Calculated properties

[PET-OMat-S (machine-learned potential)] AlGaInP3 (space group P3m1): Hill-averaged shear modulus G_H = 40.09 GPa, polycrystalline Young's modulus (Hill) = 101.2 GPa, elastic modulus C11 = 128.6 GPa, elastic modulus C12 = 42.96 GPa, elastic modulus C13 = 37.09 GPa, elastic modulus C33 = 148.0 GPa
[PBEsol] C2HfTa (space group P4/mmm): a-axis length = 3.198 angstrom, unit-cell parameter c = 4.500 angstrom, mass per unit volume = 13.84 g cm⁻³, average nearest-neighbour interatomic distance = 2.250 angstrom [measured: Ta0.5Hf0.5C (alloy, rock salt, Fm-3m): density 13.6 g/cm³ (X-ray diffraction)]
[PBEsol] ordered In0.5Al0.5N (space group R3m), (0001)-plane biaxial strain: -1%: volume = 13 Å³ per atom
[PBEsol] HgF2 (space group Fm-3m): volume = 14 Å³ per atom [measured: volume 14.17 Å³/atom (diffraction)]
[GW (G0W0 from LDA)] ZnO (space group F-43m), -1.2% biaxial strain in the (001) plane: calculated band-gap energy = 2.1 eV [measured: unstrained ZnO (zinc blende, F-43m): band gap 3.27 eV]
[PBEsol] zinc-blende CdTe (space group F-43m), -3% uniaxial strain along [001]: Poisson's ratio ν_H in the Hill approximation = 0.353, aggregate compressional wave velocity V_P = 3.240 km s⁻¹, transverse wave speed c_T in a polycrystalline solid = 1.542 km s⁻¹, θ_D^el = 159.2 K [measured: unstrained CdTe (zincblende, F-43m): Poisson's ratio 0.41, longitudinal speed of sound 3.4 km/s (300 K), transverse speed of sound 1.7 km/s (300 K), Debye temperature 160 K (calorimetric, low-temperature limit)]
[revTPSS] rhombohedral trinickel diselenide: density of electronic states g(E) within roughly 0.2 eV on either side of the Fermi level = 0.409 states/eV per atom
[r²SCAN+rVV10] BaBi2Mg2 (space group P-3m1): volume = 34 Å³ per atom [measured: volume 33.63 Å³/atom (diffraction)]
[PBE] rock-salt MgS (space group Fm-3m), at 15 GPa: calculated minimum vertical band gap = 5.009 eV
[revPBE] Mn2B (space group I4/mcm) (remark: doubtful: it includes the strain energy of another functional's geometry): formation enthalpy = -0.4 eV/atom [measured: formation enthalpy -91.6 kJ/mol (tetragonal, 298 K)]
[GW (G0W0 from PBEsol)] KTO (space group Pm-3m), (001)-plane biaxial strain: -3.6%: calculated minimum vertical band gap = 4.125 eV [measured: unstrained KTaO3 (Pm-3m): smallest direct gap 4.15 eV (295 K, spectroscopic ellipsometry)]
[vdW-DF-C09] PtAl5 (space group P4/mmm), on the lattice of NiAl5: density of electronic states g(E) within roughly 0.2 eV on either side of the Fermi level = 0.360 states/eV per atom
[PBEsol] GaHSnSr (space group P3m1), (0001)-plane biaxial strain: -0.8%: strain perpendicular to the (0001) plane = 0.596 %
[PW91] platinum (space group Fm-3m), -2.4% [110] uniaxial strain, lateral dimensions fixed: density of electronic states g(E) within roughly 0.2 eV on either side of the Fermi level = 1.823 states/eV per atom, Fermi-surface average of v_F = 4.162 10⁵ m/s, strain energy E_s = 9.425 meV atom⁻¹, uniaxial stress σ (positive in tension) = -9.092 GPa
[PET-OMAD-S (machine-learned potential)] BeK4P2 (space group R-3m): compression modulus = 18 GPa
[PBE] zircon (ZrSiO4): volume = 11 Å³ per atom [measured: volume 10.97 Å³/atom (diffraction)]